Computed values

C14H16N2O2 (space group P21) by hybrid DFT (HSE06) → calculated least direct gap 4.26 eV, calculated band gap with spin-orbit coupling 4.22 eV
C₁₆H₁₆O₅S (space group P1̄, #2) by hybrid DFT (HSE06) → calculated least direct gap 3.80 eV, calculated band gap with spin-orbit coupling 3.80 eV
manganic sulfate (space group P2₁/c, #14) by hybrid DFT (HSE06) → calculated least direct gap 2.79 eV
C15H11NO2S6 (space group P-1) by hybrid DFT (HSE06) → calculated least direct gap 2.58 eV, calculated band gap with spin-orbit coupling 2.55 eV
vanadium(V) oxyfluoride (space group Pm, #6) by hybrid DFT (HSE06) → calculated least direct gap 4.78 eV, calculated band gap with spin-orbit coupling 4.73 eV
BeTe₄Zn₃ (space group I4̄2m, #121) by hybrid DFT (HSE06) → calculated least direct gap 2.81 eV, calculated band gap with spin-orbit coupling 2.48 eV, calculated least direct gap with spin-orbit coupling 2.50 eV
RaMg(CO3)2 (space group R-3m) by hybrid DFT (HSE06) → calculated least direct gap 6.23 eV, calculated band gap with spin-orbit coupling 6.14 eV, calculated least direct gap with spin-orbit coupling 6.23 eV
Br₆Cs₂MoRb (space group Fm3̄m, #225) by r2SCAN+U+rVV10 → calculated least direct gap 3.38 eV
O₃Rb₂Se (space group P321, #150) by hybrid DFT (HSE06) → calculated least direct gap 5.88 eV, calculated band gap with spin-orbit coupling 5.66 eV
C₆H₁₈N₄O₇S₂ (space group P1̄, #2) by r2SCAN+rVV10 → calculated least direct gap 3.98 eV
N₂Na₄O₂W (space group P1̄, #2) by DFT (r2SCAN) → calculated least direct gap 2.56 eV, calculated band gap with spin-orbit coupling 2.49 eV
InS₃Sn (space group P3̄1m, #162) by hybrid DFT (HSE06) → calculated least direct gap 1.85 eV, calculated band gap with spin-orbit coupling 1.01 eV, calculated least direct gap with spin-orbit coupling 1.83 eV
Gd₂InO₇Sb (space group Imma, #74) by DFT (r2SCAN) → calculated least direct gap 3.02 eV, calculated band gap with spin-orbit coupling 3.02 eV [experiment: Gd2InO7Sb (cubic pyrochlore, Fd-3m): band gap 2.9 eV (powder, UV-visible absorption)]
Cl₄GdNa (space group P1̄, #2) by hybrid DFT (HSE06) → calculated least direct gap 5.84 eV
O₃TiV (space group P1, #1) by r2SCAN+U → calculated least direct gap 0.63 eV
Cs₃O₃SeV (space group P2₁/m, #11) by hybrid DFT (HSE06) → calculated least direct gap 3.99 eV, calculated band gap with spin-orbit coupling 3.96 eV
CsNpSe₃Sn (space group P2₁/m, #11) by hybrid DFT (HSE06) → calculated least direct gap 1.25 eV
In₃O₄P (space group P6₃, #173) by hybrid DFT (HSE06) → calculated least direct gap 2.20 eV, calculated band gap with spin-orbit coupling 1.16 eV
AgDyEuS₃ (space group C2/m, #12) by hybrid DFT (HSE06) (remark: 4f levels left out) → calculated least direct gap 1.03 eV
BCaN₃Sr₂ (space group P4/mmm, #123) by GW (G₀W₀@r2SCAN) → calculated least direct gap 2.03 eV, quasiparticle weight at valence top 0.74, quasiparticle weight at conduction bottom 0.81, calculated band gap with spin-orbit coupling 2.01 eV, calculated least direct gap with spin-orbit coupling 2.02 eV
Sr2ZnAsN (space group P21/m) by hybrid DFT (HSE06) → calculated least direct gap 1.54 eV, calculated band gap with spin-orbit coupling 1.51 eV
C₈H₈Br₂O (space group P2₁, #4) by hybrid DFT (HSE06) → calculated least direct gap 4.64 eV, calculated band gap with spin-orbit coupling 4.62 eV
C₁₂H₂₆N₈O₁₀Pt (space group P1̄, #2) by hybrid DFT (HSE06) → calculated least direct gap 4.31 eV, calculated band gap with spin-orbit coupling 4.19 eV, calculated least direct gap with spin-orbit coupling 4.25 eV
Ga₂K₂O₉P₂ (space group P1̄, #2) by hybrid DFT (HSE06) → calculated least direct gap 6.13 eV, calculated band gap with spin-orbit coupling 5.90 eV
BiIrZr (space group F4̄3m, #216) by DFT (r2SCAN) → calculated least direct gap 0.55 eV, calculated band gap with spin-orbit coupling 0.42 eV
FOP (space group Pna2₁, #33) by hybrid DFT (HSE06) → calculated least direct gap 4.77 eV, calculated band gap with spin-orbit coupling 4.77 eV
K₂LiO₆Pt₂ (space group C2/m, #12) by hybrid DFT (HSE06) → calculated least direct gap 0.20 eV
AuCl₂F₂Tl (space group C2/c, #15) by hybrid DFT (HSE06) → calculated least direct gap 2.49 eV, calculated band gap with spin-orbit coupling 2.56 eV, calculated least direct gap with spin-orbit coupling 2.56 eV
H₁₂K₂N₆Zr (space group R3̄c, #167) by hybrid DFT (HSE06) → calculated least direct gap 4.63 eV, calculated band gap with spin-orbit coupling 4.63 eV
copper barium tin sulfide (space group P3₁21, #152) by hybrid DFT (HSE06) → calculated least direct gap 1.62 eV, calculated band gap with spin-orbit coupling 1.60 eV, calculated least direct gap with spin-orbit coupling 1.61 eV [experiment: band gap 1.96 eV (powder)]
Na₃Np₂ScSe₆ (space group C2/m, #12) by r2SCAN+rVV10 → calculated least direct gap 0.87 eV, calculated band gap with spin-orbit coupling 0.31 eV
AgOP₂Y₂ (space group C2/m, #12) by hybrid DFT (HSE06) → calculated least direct gap 0.43 eV, calculated band gap with spin-orbit coupling 0.34 eV, calculated least direct gap with spin-orbit coupling 0.43 eV